* ilmenite-type cadmium metastannate: DFT-HSE06 cell volume per atom 13.1 Å^3/atom
* Sn₂O (space group P4₂/mnm): r²SCAN+SOC cell volume per atom 21.7 Å^3/atom
* La6IrO12 (space group R-3): SevenNet-l3i5+D3(BJ) (machine-learned potential) cell volume per atom 15.9 Å^3/atom
* W₂PbSrO₈ (space group I4̄): DFT-r2SCAN cell volume per atom 14.9 Å^3/atom
* NbRu5NiAl5 (space group I-4m2): HSEsol+SOC cell volume per atom 13.1 Å^3/atom
* Sn₃Pb₄S₇ (space group Imm2): DFT-HSE06 cell volume per atom 25.7 Å^3/atom
* rocksalt zinc oxide: DFT-r2SCAN cell volume per atom 9.7 Å^3/atom [lab value: ZnO (P63mc): volume 11.90 Å³/atom (293 K, diffraction)]
* Al₃GaBAs₅ (space group R3m), R3m order with 29% unlike pairs: DFT-PBEsol cell volume per atom 21.1 Å^3/atom
* SnZr₄S₁₀ (space group C2/m): GFN1-xTB (tight binding) (remark: doubtful: it relaxed to a cell whose proportions differ from the given one's by over 8%) cell volume per atom 20.7 Å^3/atom
* AlNi₅Se₂ (space group I4/mmm): r²SCAN+D3(BJ) cell volume per atom 14.2 Å^3/atom
* NiCo₂Mo₃Si₃ (space group P3m1), +1% uniaxial strain along [1-100]: HISS cell volume per atom 13.8 Å^3/atom
* Ni₂MgO₃ (space group Immm): MACE-MPA-0 (machine-learned potential) cell volume per atom 9.6 Å^3/atom